orthorhombic dicalcium germanide, with r2SCAN cell and atomic positions by G₀W₀@HSE06 => theoretical band gap 1.00 eV
mixed-valence perovskite CsAuCl$_3$, structure from r2SCAN with the rVV10 vdW correction by B3LYP => theoretical band gap 1.31 eV
alpha-ferric oxide by PBE0 => theoretical band gap 4.18 eV; vs experiment: band gap = 2.1 eV (300 K)
Na1 O10 Te4 Y1 (P4$_2$/nbc) by r²SCAN0 => theoretical band gap 5.68 eV
double perovskite Ca$_2$AlTaO$_6$ by B3LYP => theoretical band gap 6.15 eV
cubanite (CuFe$_2$S$_3$) (Pnma) by optB86b-vdW => theoretical band gap 0.16 eV
SnNb2O6 (C2/c), on the r2SCAN structure by B3LYP => theoretical band gap 3.00 eV; vs experiment: band gap = 2.3 eV
K2Sn2S5 (C2/c) by B3LYP => theoretical band gap 2.50 eV; vs experiment: band gap = 2.36 eV (monoclinic)
tiemannite (mercury selenide) by HSE06 hybrid DFT => theoretical band gap 0.00 eV; vs experiment: band gap = 0.0 eV (zero-gap material)
ulexite (NaCaB$_5$O$_6$(OH)$_6$·5H$_2$O) by MS2 => theoretical band gap 5.51 eV
strontium hexaboride (SrB$_6$) (Pm-3m) by vdW-DF2 => theoretical band gap 0.11 eV; vs experiment: band gap = 1.15 eV (cubic hexaboride, single crystal, ARPES)
chalcopyrite silver indium sulfide (I-42d) by vdW-DF-cx => theoretical band gap 0.30 eV; vs experiment: band gap = 1.9 eV (chalcopyrite, direct, at unspecified low temperature, electroreflectance)
ZnSb2O6 (P42/mnm) by r2SCAN meta-GGA => theoretical band gap 1.65 eV; vs experiment: band gap = 3.38 eV (tri-rutile, single crystal, optical absorption)
antifluorite magnesium plumbide by r²SCAN+D4 => theoretical band gap 0.26 eV
CsHoZnTe3 (Cmcm), on the r2SCAN+rVV10 structure by HSE06 hybrid DFT (remark: 4f levels left out) => theoretical band gap 2.04 eV; vs experiment: band gap = 2.12 eV (approximate value)
Br2 Hg3 Se2 (C2/m), structure from r2SCAN with the rVV10 vdW correction by DD-r²SCANH with spin-orbit coupling => theoretical band gap 2.71 eV; vs experiment: band gap = 2.22 eV (direct)
Cu3 Li1 S4 Ti1 (P-43m) by revPBE+D3 => theoretical band gap 1.56 eV; vs experiment: band gap = 2.23 eV (powder, diffuse reflectance)
O18 Pb2 Se5 V3 (Pnma), DFT+U geometry obtained with the r2SCAN functional by HSE06 hybrid DFT => theoretical band gap 3.89 eV; vs experiment: O18 Pb2 Se5 V3 (orthorhombic): band gap = 3.14 eV
magnesium aluminate spinel, with r2SCAN cell and atomic positions by HSE06 hybrid DFT => theoretical band gap 7.18 eV
cesium tin iodide (CsSnI$_3$) (Pnma), structure from r2SCAN with the rVV10 vdW correction by r²SCANh (remark: it relaxed far from the starting structure) => theoretical band gap 1.18 eV
Dy-211 (BaDy$_2$CuO$_5$) by r²SCAN+U (remark: 4f levels left out) => theoretical band gap 2.15 eV
Cd1 I6 Tl4 (P4/mnc), structure from r2SCAN with the rVV10 vdW correction by HSE06 hybrid DFT => theoretical band gap 2.63 eV; vs experiment: band gap = 2.8 eV
Cd4 I3 P2 (Pbca), structure from r2SCAN with the rVV10 vdW correction by G₀W₀@HSE06 => theoretical band gap 2.67 eV
silver chromate (Ag$_2$CrO$_4$) (Pnma), with r2SCAN cell and atomic positions by LC-ωPBE => theoretical band gap 7.58 eV; vs experiment: band gap = 1.76 eV (orthorhombic, powder, UV-vis diffuse reflectance)
barium manganese fluoride (BaMnF$_4$) (Cmc2$_1$) by optB86b-vdW => theoretical band gap 2.67 eV
Ba3 O15 Sr2 Ti5 (C2/m) by SCAN => theoretical band gap 2.20 eV; vs experiment: Ba0.6Sr0.4TiO3 (alloy, Pm-3m): optical gap = 3.1 eV (ceramic, UV-vis absorption)
wurtzite BeO (P63mc), on the r2SCAN structure by PBE0 => theoretical band gap 10.33 eV; vs experiment: band gap = 10.6 eV
α-beryllium sulfate by r²SCAN0 => theoretical band gap 10.45 eV
layered perovskite distrontium ruthenate (I4/mmm) by r²SCAN0 => theoretical band gap 2.55 eV
triclinic ruthenium tetraphosphide, with r2SCAN cell and atomic positions by GLLB-SC => theoretical band gap 1.81 eV; vs experiment: band gap = 0.64 eV (h, triclinic, powder, 400 to 550 K, thermal gap, twice the resistivity activation energy, resistivity vs temperature)
ferroelectric lithium tantalate, with r2SCAN cell and atomic positions by G₀W₀@r²SCAN => theoretical band gap 5.93 eV; vs experiment: band gap = 4.7 eV
Ge1 P4 Rb4 S12 (C2/c), structure from r2SCAN with the rVV10 vdW correction by B3LYP => theoretical band gap 3.45 eV; vs experiment: Ge1 P4 Rb4 S12 (monoclinic): band gap = 3.0 eV